Calculated properties

Formula & Symmetry & System & lab value & Method & Result \\
\hline
Ta2PdS6 & C2/m & neutral H interstitial, 27-atom cell & - & rev-vdW-DF2 & DOS within ~0.4 eV of EF 0.170 states/eV per atom \\
Nb3CN2 & P-6m2, no. 187 & neutral v_Nb (next to 3 C and 3 N), 24-atom supercell & - & DFT (PBE) & DOS within ~0.4 eV of EF 0.327 states/eV per atom \\
W2MoSi6 (tungsten molybdenum silicide) & C2/m, no. 12 & neutral v_Si (next to 5 Si and 5 W), 27-atom supercell & - & r2SCAN meta-GGA & DOS within ~0.4 eV of EF 0.333 states/eV per atom \\
fcc iridium & Fm-3m, no. 225 & - & - & DFT (PBE) & DOS within ~0.4 eV of EF 0.989 states/eV per atom \\
Ti2WMoSi4 (titanium tungsten molybdenum silicide) & Pmm2, no. 25 & neutral W_Ti (next to 4 Mo, 6 Si and 2 Ti), 32-atom supercell & - & DFT (PBEsol) & DOS within ~0.4 eV of EF 0.451 states/eV per atom \\
hcp Ag & P63/mmc & Ge substituting for Ag, 1 in 36 & - & r2SCAN+D3(BJ) & DOS within ~0.4 eV of EF 0.266 states/eV per atom \\
C15 ZrFe2 & Fd-3m & - & ordered moment = 2.11 μB (single crystal, for Fe, 4.2 K, polarized and unpolarized neutron diffraction) & DFT (PBEsol) & DOS within ~0.4 eV of EF 0.944 states/eV per atom; spin polarisation near the Fermi level -13.81 %; largest atomic spin magnetic moment 1.739 Bohr magnetons \\
ditantalum silicide & I4/mcm, no. 140 & neutral v_Si, 24-atom supercell & - & DFT (PBEsol) & DOS within ~0.4 eV of EF 0.684 states/eV per atom \\
MgAl2 & P-3m1 & neutral Al vacancy, 27-atom cell & - & DFT (PBE) & DOS within ~0.4 eV of EF 0.382 states/eV per atom \\
TiMoAl4 intermetallic & C2/m, no. 12 & - & - & optB88-vdW & DOS within ~0.4 eV of EF 0.465 states/eV per atom \\
WMoTe4 (tungsten molybdenum telluride) & Pmn21, no. 31 & - & - & DFT-LDA & DOS within ~0.4 eV of EF 0.321 states/eV per atom \\
BaNbO3 (barium niobium oxide) & Pm-3m, no. 221 & - & - & SCAN & DOS within ~0.4 eV of EF 0.236 states/eV per atom \\